ZrSi2O6 in #21, under biaxial strain of +4.5% in the (001) plane
functional: GGA-PBE
volume per atom: 17.9 Å³/atom

Gd2AuSn4 in #115, -2.4% [100] uniaxial strain
functional: SevenNet-l3i5 (machine-learned potential)
volume per atom: 27.1 Å³/atom

AuAlBr4 in #166
functional: PBE+D3
volume per atom: 25.9 Å³/atom

gamma-P3N5, -1.2% [001] uniaxial strain
functional: GGA-PBEsol
volume per atom: 9.2 Å³/atom
experimental value: unstrained P3N5 (Imm2): volume = 9.25 Å³/atom (diffraction)

Ag2IBr in Imma
functional: PBE+D3
volume per atom: 26.3 Å³/atom

SnGe in P63mc
functional: GGA-PBE
volume per atom: 30.0 Å³/atom

Ni2Cu3 in #12
functional: GGA-PBE
volume per atom: 11.4 Å³/atom

Mg2CdHg3O6 in #146, under biaxial strain of -1% in the (0001) plane
functional: GGA-PBEsol
volume per atom: 14.9 Å³/atom